Compound & Symmetry & System & Theory & Result & observed \\
\hline
GaIr$_{2}$Ge & Pmc2$_{1}$ & 1/1 superlattice & r²SCAN & density 14.55 g/cc; average distance from each atom to its closest neighbor 2.508 Å; a-axis lattice constant 3.051 Å; length of lattice vector b 6.687 Å; c-axis lattice parameter 5.892 Å; average bond length from Ga to its 10 closest atoms 2.701 Å & - \\
Mo2BC2 & Imm2 & - & r²SCAN & density 8.092 g/cc; average distance from each atom to its closest neighbor 1.879 Å; a-axis lattice constant 2.850 Å; length of lattice vector b 3.252 Å; c-axis lattice parameter 10.04 Å; average bond length from Mo to its 8 closest atoms 2.309 Å & - \\
Al$_{3}$Pt$_{2}$ & P-3m1 & - & r²SCAN & density 9.815 g/cc; average distance from each atom to its closest neighbor 2.514 Å; a-axis lattice constant 4.209 Å; c-axis lattice parameter 5.195 Å; average bond length from Pt to its 11 closest atoms 2.702 Å & a = 4.209 Å (hexagonal); Al3Pt2 (phase not stated): density = 9.862 g/cm³ (phase stable below 1794 K, X-ray) \\
CsKBa2Sb2 & P-3m1 & 1 + 1 superlattice & HSE & density 4.670 g/cc; average distance from each atom to its closest neighbor 3.617 Å; a-axis lattice constant 6.113 Å; c-axis lattice parameter 7.583 Å; average bond length from K to its 14 closest atoms 3.947 Å; average bond length from Cs to its 14 closest atoms 4.005 Å & - \\
Ag$_{3}$Ti & Pmmn & - & r²SCAN & density 9.136 g/cc; average distance from each atom to its closest neighbor 2.817 Å; a-axis lattice constant 4.726 Å; length of lattice vector b 5.861 Å; c-axis lattice parameter 4.875 Å; average bond length from Ag to its 12 closest atoms 2.880 Å & - \\
SnCu$_{2}$MgSe$_{4}$ & P-42m & - & r²SCAN & density 5.074 g/cc; average distance from each atom to its closest neighbor 2.461 Å; a-axis lattice constant 5.794 Å; c-axis lattice parameter 5.713 Å; average bond length from Se to its 4 closest atoms 2.500 Å & SnCu2MgSe4 (tetragonal, I-42m): density = 5.197 g/cm³ (polycrystal, calculated from X-ray cell) \\
ZrTiSe2H2Br2 & R3m & 2 + 2 superlattice & HSE06+D3 & density 5.287 g/cc; average distance from each atom to its closest neighbor 2.337 Å; a-axis lattice constant 3.478 Å; c-axis lattice parameter 82.53 Å; average bond length from Ti to its 3 closest atoms 2.008 Å; average bond length from Zr to its 3 closest atoms 2.010 Å & - \\
Ni$_{6}$PtMn & P4/mmm & 1/1 superlattice & GGA-PBEsol & density 11.13 g/cc; average distance from each atom to its closest neighbor 2.486 Å; a-axis lattice constant 3.553 Å; c-axis lattice parameter 7.118 Å; average bond length from Pt to its 12 closest atoms 2.540 Å; average bond length from Mn to its 12 closest atoms 2.489 Å & - \\
L10 NiCo & P4/mmm & 1/1 superlattice & GGA-PBEsol & density 9.421 g/cc; average distance from each atom to its closest neighbor 2.422 Å; a-axis lattice constant 2.422 Å; c-axis lattice parameter 3.536 Å; average bond length from Ni to its 12 closest atoms 2.448 Å; average bond length from Co to its 12 closest atoms 2.448 Å & - \\
Ti3Ag3Pt2 & R-3m & 1 + 1 superlattice & r²SCAN & density 10.95 g/cc; average distance from each atom to its closest neighbor 2.840 Å; a-axis lattice constant 5.680 Å; c-axis lattice parameter 13.97 Å; average bond length from Ti to its 12 closest atoms 2.844 Å; average bond length from Ag to its 12 closest atoms 2.844 Å & - \\
IrAgCo$_{6}$Ta$_{2}$Nb$_{2}$ & R3m & 2/2 superlattice & r²SCAN & density 11.91 g/cc; average distance from each atom to its closest neighbor 2.546 Å; a-axis lattice constant 4.772 Å; c-axis lattice parameter 50.98 Å; average bond length from Ir to its 6 closest atoms 2.517 Å; average bond length from Ag to its 6 closest atoms 2.547 Å & - \\
RhFeTi$_{2}$ & Fm-3m & - & GGA-PBEsol & density 7.820 g/cc; average distance from each atom to its closest neighbor 2.599 Å; a-axis lattice constant 6.001 Å; average bond length from Rh to its 8 closest atoms 2.599 Å & - \\
AlTiZrHfN & Pmma & 2/2 superlattice & r²SCAN & density 7.439 g/cc; average distance from each atom to its closest neighbor 2.319 Å; a-axis lattice constant 8.811 Å; length of lattice vector b 3.248 Å; c-axis lattice parameter 11.19 Å; average bond length from Zr to its 2 closest atoms 2.234 Å & - \\
In$_{2}$Pd$_{2}$ScLa & P-3m1 & - & r²SCAN & density 7.732 g/cc; average distance from each atom to its closest neighbor 2.890 Å; a-axis lattice constant 4.707 Å; c-axis lattice parameter 7.012 Å; average bond length from In to its 10 closest atoms 3.051 Å & - \\
IrGe & Pnma & - & r²SCAN & density 14.05 g/cc; average distance from each atom to its closest neighbor 2.480 Å; a-axis lattice constant 5.564 Å; length of lattice vector b 3.591 Å; c-axis lattice parameter 6.266 Å; average bond length from Ir to its 10 closest atoms 2.722 Å & a = 5.6, b = 3.494, c = 6.287 Å (295 K, powder X-ray diffraction, on the paper's own axes) \\
InScO$_{3}$ & R3c & - & r²SCAN & density 5.601 g/cc; average distance from each atom to its closest neighbor 2.084 Å; a-axis lattice constant 5.425 Å; c-axis lattice parameter 14.50 Å; average bond length from Sc to its 3 closest atoms 2.072 Å & - \\